Computed values

compound; space group; system; theory; remark; result; experiment
B2 TiRu; Pm-3m; -; revPBE; -; ΔEf -0.74 eV atom⁻¹; formation enthalpy = -154 kJ/mol (by calorimetry)
cubic Laves phase YAl₂; -; -; MS2; -; unit-cell parameter a 7.841 angstrom; a = 7.863 Å (powder XRD)
K₃B₆O₁₀Br; R3m; structure from r2SCAN relaxation; G₀W₀@r²SCAN; -; computed energy band gap 8.57 eV; -
B32 LiIn; -; -; AM05; -; ΔEf -0.28 eV atom⁻¹; -
DyVO4; I41/amd; -; revPBE; 4f levels left out; computed energy band gap 2.92 eV; optical gap = 3.72 eV (roughly, at an unstated temperature, by diffuse reflectance, on a polycrystal)
ICl; P2₁/c; -; rVV10; -; "unit-cell parameter a 11.672 angstrom; unit cell dimension b 4.330 angstrom; length of lattice vector c 11.984 angstrom; lattice angle β 117.68 degrees"; -
rock salt RbI; Fm-3m; after r2SCAN+rVV10 structural relaxation; r²SCAN+rVV10 with independent particles and r²SCAN+rVV10's gap; -; electronic dielectric constant 2.99; electronic permittivity = 2.6
BaNd₂ZnO₅; I4/mcm; -; HSE06+D3; 4f levels left out; computed minimum direct band gap 4.74 eV; -
Er₂CdS₄; Fd-3m; structure from r2SCAN relaxation; HSE06; 4f levels left out; computed minimum direct band gap 2.10 eV; band gap = 1.8 eV (spinel)
Bi2Mo3O12; P21/c; on the r2SCAN structure; LC-ωPBE; -; computed energy band gap 8.67 eV; band gap = 2.88 eV
ThSi; Pnma; -; r²SCAN-L; -; "unit-cell parameter a 7.957 angstrom; unit cell dimension b 4.153 angstrom; length of lattice vector c 5.917 angstrom"; a = 7.88, b = 4.15, c = 5.89 Å (diffraction, on the paper's own axes)
ceria (CeO2); Fm-3m; -; r²SCAN0; -; "C33 420 GPa; C44 60.0 GPa; C66 60.0 GPa"; C44 = 60 GPa (fluorite, single crystal, 298 K)
Mg₁₀Si₃O₁₄(OH)₄; Pnn2; -; revPBE; -; average volume per atom 9.4 Å³ per atom; volume = 8.94 Å³/atom (diffraction)
GdFeO₃; Pnma; -; PBE+D3; -; ΔEf -2.45 eV atom⁻¹; formation enthalpy = -1370 kJ/mol (compiled experimental thermochemistry)
sillenite Bi₁₂SiO₂₀; -; structure from r2SCAN relaxation; G₀W₀@r²SCAN; -; computed minimum direct band gap 4.16 eV; -
corundum-type Ti₂O₃; -; -; revTPSS; -; "unit-cell parameter a 5.088 angstrom; length of lattice vector c 13.879 angstrom"; a = 5.149, c = 13.642 Å (corundum, 298 K)
ZrIr; Pm-3m; -; HSE06; -; spin moment of iridium 0.38 Bohr magnetons; -
crednerite CuMnO₂; -; -; PBEsol; in its own antiferromagnetic order; magnetization M 0.00 μB per atom; -
cubic RbBH₄; F-43m; -; vdW-DF2; -; bulk modulus K 15 GPa; RbBH4 (Fm-3m): bulk modulus = 14.5 GPa
ThCr2Si2-type LaPd₂As₂; -; -; B3LYP; -; average volume per atom 20.6 Å³ per atom; -
orthorhombic GdAlO₃; -; -; LDA; -; "C33 396 GPa; C44 143 GPa; C66 157 GPa"; -
IrSe₂; Pnma; structure from r2SCAN relaxation; HISS; -; computed energy band gap 0.97 eV; optical gap = 1.0 eV (300 K, direct, approximate)
Ni2NbAl; Fm-3m; -; HSE06+D3; -; average volume per atom 12.5 Å³ per atom; -
rock-salt NbC; Fm-3m; -; r²SCAN; -; unit-cell parameter a 4.482 angstrom; a = 4.46 Å (fcc)